First-principles data

At the PET-OMAD-S (machine-learned potential) level, Hf2Zr3Se10 (C2/m) (+1.5% uniaxial strain along [010]) shows a cell volume per atom of 21.3 A^3/atom. At the GLLB-SC level, sinoite (Si2N2O) shows a calculated direct band gap of 8.027 eV. According to r2SCAN, rhombohedral ordered AlP0.4As0.6 (R3m) has a hole effective mass (harmonic mean over directions) of 0.316 m0. According to r2SCAN, monoclinic ordered NbAs0.5P0.5 (Cc) ((001) in-plane biaxial strain of -1.6%) has a calculated bandgap energy of 0.00 eV. At the r2SCAN level, CdGa2S4 (Fd-3m) (-2.4% uniaxial strain along [001]) shows a conduction-band effective mass of 0.46 m0. As measured, unstrained CdGa2S4 (I-4) has an electron mass of 0.19 m_e (single crystal, in the basal plane, 10 K, analysis of measured exciton spectra). At the SevenNet-l3i5 (machine-learned potential) level, orthorhombic HfGeW2O10 (Pmm2) ((001) in-plane biaxial strain of -2%) shows a cell volume per atom of 12.7 A^3/atom. According to RPBE, tetragonal Ti-Mn-Fe compound Ti2MnFe (P4/mmm) has a net magnetization of 0.15 μB per atom. According to PBE+D3, triclinic Mg2Cd2ZnHgTe6 (P1) has a conduction-band effective mass of 0.09 m0. At the PBEsol level, wurtzite BeSe shows a calculated direct band gap of 3.957 eV. In experiments on BeSe (zincblende, F-43m), the smallest direct gap is 5.5 eV (direct gap at zone centre). At the HSE06@PBE level, trigonal cesium indium molybdenum oxide (CsInMo2O8) (P-3m1) shows a calculated direct band gap of 6.006 eV. At the PBEsol level, trigonal indium gallium phosphide (In2GaP3) (P3m1) shows a formation energy from the elements of -0.24 eV per atom. At the PBE level, tetragonal Mn-Fe-Co compound MnFeCo6 (P4/mmm) (under 3 GPa pressure) shows a mean density of states in a window of roughly ±0.2 eV centred on EF of 1.615 states/eV per atom, a spin polarization ratio near the Fermi energy of 8.95 % and a maximum local spin moment of 2.390 μB. At the SevenNet-0 (machine-learned potential) level, nitratine (NaNO3) shows a formation energy from the elements of -1.00 eV per atom. In experiments on NaNO3 (R-3c), the formation enthalpy is -467.9 kJ/mol (298.15 K, National Bureau of Standards evaluation of thermochemical measurements). According to r2SCAN, rhombohedral ordered Mg0.2Cd0.8O (R3m) has a conduction-band effective mass of 0.10 m0. According to MACE-MPA-0 (machine-learned potential), tetragonal ordered Mg0.8Zn0.2O (I4/m) has a formation energy from the elements of -2.56 eV per atom. According to SevenNet-l3i5 (machine-learned potential), monoclinic ScGaSi2O7 (C2) (remark: without LO-TO splitting) has a maximum zone-center phonon frequency (no LO-TO splitting) of 1091 cm^-1. According to MS2, AlB2-type TaB2 (P6/mmm) has a mean density of states in a window of roughly ±0.2 eV centred on EF of 0.329 states/eV per atom and a mean Fermi speed of 8.930 10⁵ m/s. According to LDA, tetragonal ScSb2S4I (P4/mmm) has a mean density of states in a window of roughly ±0.2 eV centred on EF of 0.237 states/eV per atom. At the MACE-MPA-0 (machine-learned potential) level, tetragonal rubidium copper titanium nitride (RbCuTiN2) (P-4m2) shows a formation energy from the elements of -0.53 eV per atom. According to r2SCAN, orthorhombic Tl2OsCl3Br3 (Fmm2) has a mean density of states in a window of roughly ±0.2 eV centred on EF of 0.368 states/eV per atom, a spin polarization ratio near the Fermi energy of -99.97 % and a maximum local spin moment of 1.477 μB. At the PBE level, cubic CaSO4 (F-43m) (+2% [111] uniaxial strain, lateral dimensions fixed) shows a lowest zone-center optical phonon frequency (negative if imaginary) of 36.80 cm^-1, an average high-frequency dielectric constant of 1.826, a direction-averaged n(0) of 1.351 and an extraordinary minus ordinary refractive index of 0.002. Experiment gives unstrained CaSO4 (anhydrite, Cmcm) an electronic permittivity of 2.5 (polycrystal, at optical frequencies), a refractive index of 1.575 and a size of the birefringence of 0.044 (single crystal, average value for the natural mineral). According to PBEsol, monoclinic ordered In0.4Al0.6As (C2) ((001) in-plane biaxial strain of -1%) has a conduction-band effective mass of 0.07 m0. At the PBE0+SOC level, NiAs-type BaO (P6_3/mmc) shows a calculated bandgap energy of 4.52 eV. In experiments on BaO (rocksalt, Fm-3m), the band gap is 4.0 eV. According to r2SCAN, rhombohedral Ir-Al compound IrAl3 (R-3m) (-1.6% uniaxial strain parallel to [1-100]) (remark: doubtful) has a mean Fermi speed of 6.778 10⁵ m/s. According to HSE06@PBE, tetragonal ordered Hf0.75Zr0.25O2 (P-42m) ((001) in-plane biaxial strain of +2.4%) has a calculated bandgap energy of 5.92 eV. At the SevenNet-0 (machine-learned potential) level, PbSiO4 (C2221) shows a formation energy from the elements of -1.68 eV per atom. At the vdW-DF2 level, hexagonal zirconium molybdenum sulfide (ZrMoS4) (P-6m2) (remark: doubtful) shows a mean density of states in a window of roughly ±0.2 eV centred on EF of 0.171 states/eV per atom. According to MACE-MPA-0 (machine-learned potential), tetragonal cesium gold yttrium iodide (Cs2AuYI6) (P4/mmm) has a formation energy from the elements of -1.31 eV per atom. According to MACE-MPA-0+D3(BJ) (machine-learned potential), tetragonal scandium tantalum oxide (ScTaO4) (I-4m2) has a formation energy from the elements of -3.38 eV per atom. According to PBEsol, rhombohedral scandium zinc indium oxide (ScZnInO4) (R3m) ((0001) in-plane biaxial strain of +1%) has a length of lattice vector a of 3.435 Å, a unit-cell parameter c of 26.20 Å, a theoretical density of 5.383 g/cm³, a mean NN distance of 2.037 Å, a shortest center-to-vertex distance in the Zn coordination polyhedron of 1.970 Å and a longest Zn–neighbour distance in the first coordination sphere of 2.047 Å. At the LDA level, trigonal magnesium tin nitride (MgSnN2) (P3m1) (in the unit cell of MgGeN2) shows a single-crystal elastic constant C33 of 334.9 GPa, a single-crystal elastic constant C44 of 21.39 GPa, a ν (Hill average) of 0.416, a polycrystalline longitudinal sound velocity of 7.016 km/s, an aggregate shear-wave velocity VS of 2.654 km/s and an elastic Debye temperature θD of 392.6 K. According to WC, an isolated sheet of cadmium iodide (CdI2) (under an in-plane biaxial strain of -2%) has a hole effective mass (harmonic mean over directions) of 0.642 m0.